Computed values

[BLYP] bcc potassium (remark: doubtful: the pseudopotential, basis or grid may have caused an error): atomic volume = 66.4 Å3/atom [measured: volume 75.62 Å³/atom (diffraction)]
[PBE] FeSi-type chromium monosilicide: DOS within ~0.2 eV of EF = 1.063 states/eV per atom
[r2SCAN] β′-AgZn (space group Pm-3m), +2% biaxial strain in the (001) plane: DOS within ~0.2 eV of EF = 0.235 states/eV per atom, Fermi velocity averaged over the Fermi surface = 14.69 10⁵ m/s, strain energy Es = 3.050 meV atom⁻¹, mean in-plane stress σ∥ (positive = tensile) = 2.021 GPa
[PET-OMat-S (machine-learned potential)] Bi5SbS6 (space group P3m1) (remark: doubtful: it includes the strain energy of another functional's geometry): formation energy from the elements = -0.25 eV/atom
[r2SCAN] β-Ge3N4 (space group P63/m) (remark: doubtful: it includes the strain energy of another functional's geometry): ΔE (vs. I-43d phase) = -53.53 meV atom⁻¹
[r2SCAN] Bi2Al2As3I3, nanosheet, lattice parameters set to Bi2Al2As3Br3 values (remark: doubtful): CBM depth below vacuum = 3.88 eV
[SevenNet-0 (machine-learned potential)] silicon carbide (space group Imm2): atomic volume = 10.6 Å3/atom [measured: SiC (27-layer polytype, R3m): volume 10.34 Å³/atom (diffraction)]
[PBE+D3(BJ)] In5GaTe2Se4 (space group P3m1), uniaxial [11-20] strain of +1.5%: a-axis length = 4.097 Å, unit cell dimension c = 24.91 Å, crystal density = 5.521 g cm⁻³, average distance from each atom to its closest neighbor = 2.696 Å, shortest center-to-vertex distance in the Te coordination polyhedron = 2.815 Å, d_max from Te to its first coordination shell = 2.820 Å